DFT results

When BiLiCs2Br6 (Fm-3m) is calculated with PET-MAD-S 1.6 (machine-learned potential), the V/N is 34.9 A^3/atom.
We ran CHGNet 0.3.0 (machine-learned potential) on Ti3ZrN4 (Cmmm) (+2% strain applied along the [100] axis) and found that its V/N is 10.4 A^3/atom.
When CdZnSSe (P3m1) is calculated with GGA-PBEsol, the directionally averaged hole effective mass (harmonic mean) is 0.242 m0, the shear modulus (VRH average) is 21.02 GPa, the E_VRH is 56.49 GPa, the second-order elastic constant C11 is 84.69 GPa and the second-order elastic constant C12 is 45.79 GPa.
We ran r²SCAN+rVV10 on GdAlO3 (P3m1) and found that its maximum site-projected spin moment is 6.745 μ_B. As measured, GdAlO3 (Pnma) has an ordered moment of 6.1 μB (for Gd, below 0.83 of the Néel temperature, neutron diffraction).
When LuHf (P-6m2) is calculated with WC, the V/N is 24.0 A^3/atom.
We ran LDA on Ti2EuBaO6 (I-42m) and found that its cell parameter a is 5.479 angstrom, its c-axis lattice parameter is 7.815 angstrom, its ρ is 6.809 g/cm³ and its average nearest-neighbor distance is 2.083 angstrom.
When AlTi (Pmmm) (Pmmm ordered phase) is calculated with LDA (remark: doubtful: it includes the strain energy of another functional's geometry), the enthalpy of formation is -0.18 eV per atom. In the lab, AlTi (P4/mmm) shows a formation enthalpy of -75.32 kJ/mol.
We ran GGA-PBEsol on Si4C3Ge (Cm) and found that its V/N is 12.4 A^3/atom.
We ran r²SCAN on PbSnGe2 (P3m1) (remark: doubtful: it includes the strain energy of another functional's geometry) and found that its enthalpy of formation is 0.16 eV per atom.
When AlB3N3P (P3m1) is calculated with PBE+D3(BJ), the computed band-gap energy is 0.00 eV.
When hcp Sc (under an applied pressure of 1.5 GPa) is calculated with PET-OMat-S (machine-learned potential), the lowest Γ-point phonon frequency excluding acoustic modes (imaginary reported as negative) is 127.0 1/cm.
We ran SevenNet-l3i5 (machine-learned potential) on Pb2TaSnO6 (P4/mmm) and found that its second-order elastic constant C44 is 50.88 GPa, its Poisson's ratio (Voigt–Reuss–Hill average) is 0.253, its polycrystalline longitudinal elastic wave velocity vl is 4.287 km/s, its aggregate shear-wave velocity VS is 2.466 km/s and its Debye temperature derived from elastic moduli is 336.1 K.
We ran GGA-PBEsol on Si2GeC (Cm) (at 4 GPa) and found that its V/N is 14.6 A^3/atom.
We ran GGA-PBE on LuNiZn (Pnma) and found that its V/N is 16.9 A^3/atom.
We ran GGA-PBEsol on Ir4SiGe3 (Cm) and found that its V/N is 15.7 A^3/atom.
When MnO (I-4m2) (-1.5% isotropic strain within the (001) plane) is calculated with rigid-ion Morse (force field), the V/N is 14.0 A^3/atom. Experiment gives unstrained MnO (Fm-3m) a volume of 10.97 Å³/atom (diffraction).
We ran PET-OMat-S+D3(BJ) (machine-learned potential) on marcasite-type RuSb2 (+2% isotropic strain within the (001) plane) and found that its lowest Γ-point phonon frequency excluding acoustic modes (imaginary reported as negative) is 89.28 1/cm.
When T-La2CuO4 (I4/mmm) is calculated with r²SCAN, the V/N is 13.5 A^3/atom. As measured, La2CuO4 (Cmce) has a volume of 13.58 Å³/atom (diffraction).
When fergusonite TaLuO4 (C2/c) (-0.5% isotropic strain within the (010) plane) is calculated with GGA-PBE, the distance from lutetium to the furthest atom in its first coordination sphere is 2.430 angstrom and the relative change in the (010) interplanar spacing is 0.377 %.
When NbPb2ScO6 (Amm2) (biaxially strained by +2% in the (001) plane, cell otherwise fixed) is calculated with GGA-PBEsol, the εs is 53.2.
We ran PET-OMat-S (machine-learned potential) on α-GeTe (R3m) (biaxially strained by +1.5% in the (0001) plane, cell otherwise fixed) (remark: without LO-TO splitting) and found that its maximum zone-center phonon frequency (no LO-TO splitting) is 147 1/cm. When unstrained GeTe (rhombohedral ferroelectric, R3m) is measured, the highest zone-centre phonon is 127 cm⁻¹ (Raman scattering).
We ran GGA-PBE on CrCoSi (Pnma) and found that its V/N is 11.9 A^3/atom.
We ran PET-OMat-S (machine-learned potential) on δ′-Ti2N (-1.5% isotropic strain within the (001) plane) and found that its V/N is 12.5 A^3/atom. As measured, unstrained Ti2N (I41/amd) has a volume of 12.58 Å³/atom (diffraction).
When NbTaCN (P4/mmm) is calculated with PET-MAD-S 1.6 (machine-learned potential), the V/N is 11.0 A^3/atom.